First-principles data

cotunnite-type SrH2 (Pnma) | PBEsol | volume: 14.3 Å³ per atom [experiment: volume 14.93 Å³/atom (293 K, diffraction)]
Al2As2Ga3Sb3 (Imm2, No. 44), [001], [010] shear strain component = +3.6% | PET-MAD-S 1.6+D3(BJ) (machine-learned potential) | energy relative to the unstrained cell: 4.687 meV/atom | shear stress: 1.599 GPa
Al2GaN4Sc (P3m1, No. 156) | LDA | volume: 11.4 Å³ per atom
ordered Hg0.5Zn0.5Te (R3m, No. 160), (0001) biaxial strain, ε∥ = +3%, ε⊥ = 0 | PBEsol | energy relative to the unstrained cell: 16.45 meV/atom | mean in-plane stress, positive in tension: 2.698 GPa
CaHf2O7Sr2 (I4mm, No. 107), under 4.5 GPa | PET-MAD-S 1.6 (machine-learned potential) | volume: 14.0 Å³ per atom
AuNiSn8 (C222, No. 21) | PBE | lattice constant a: 6.520 Å | lattice constant b: 11.64 Å | lattice constant c: 6.558 Å | density: 8.041 g/cm³ | mean distance to the nearest neighbour: 2.757 Å
Zr3TiSnAl3 (Pm) | PET-OMat-S (machine-learned potential) | lowest optical phonon at the zone centre (negative if imaginary): 72.05 cm⁻¹
FeLiP (P4/nmm, No. 129), +3% axial strain in the [110] direction | PET-OMAD-S (machine-learned potential) | energy relative to the unstrained cell: 5.546 meV/atom | uniaxial stress, positive in tension: 4.561 GPa